| formula | symmetry | case | method | remark | compression modulus [GPa] | measured |
|---|---|---|---|---|---|---|
| α-PbO2-type SnO2 | Pbcn | - | MACE-MPA-0 (machine-learned potential) | - | 176 | bulk modulus 199 GPa (powder, X-ray diffraction in a diamond anvil cell) |
| cubic trilithium antimonide | - | - | vdW-DF-C09 | - | 35 | - |
| Ga4AlSbAs4 | R3m | - | GFN1-xTB (tight binding) | - | 57 | - |
| InScN2 | R3m | - | DFT (PBE) | - | 131 | - |
| wurtzite aluminium antimonide | P6_3mc | - | PBE+D3 | - | 53 | AlSb (F-43m): bulk modulus 59.2 GPa |
| Li2TaNbS6 | R-3 | - | SevenNet-l3i5 (machine-learned potential) | - | 56 | - |
| Ba3ZnP2O | P4/mmm | - | MACE-MPA-0 (machine-learned potential) | - | 33 | - |
| Co3Cu4 | R-3m | - | PET-OMat-S (machine-learned potential) | - | 163 | - |
| Zr2Ir3Pt3B2 | P4mm | - | MACE-MPA-0 (machine-learned potential) | doubtful: it relaxed to a cell whose proportions differ from the given one's by over 8% | 223 | - |
| SrSnO3 (strontium tin oxide) | Pm-3m | in the unit cell of BaSnO3 | DFT (PBE) | - | 113 | - |
| Sr2MnFeO6 | P4/mmm | - | SevenNet-l3i5 (machine-learned potential) | - | 110 | - |
| zinc-blende indium monophosphide | F-43m | - | PET-OMat-S+D3(BJ) (machine-learned potential) | - | 64 | bulk modulus 71 GPa (from measured elastic constants) |
| Ba3LaPb2 | Immm | - | MACE-MPA-0 (machine-learned potential) | - | 22 | - |
| Re2SSe3 | P-3m1 | - | PBE+D3(BJ) | - | 45 | - |
| MgZnSe2 | R3m | - | DFT (PBEsol) | - | 55 | - |
| YIn2N3 | P-3m1 | - | PET-MAD-S 1.6 (machine-learned potential) | - | 167 | - |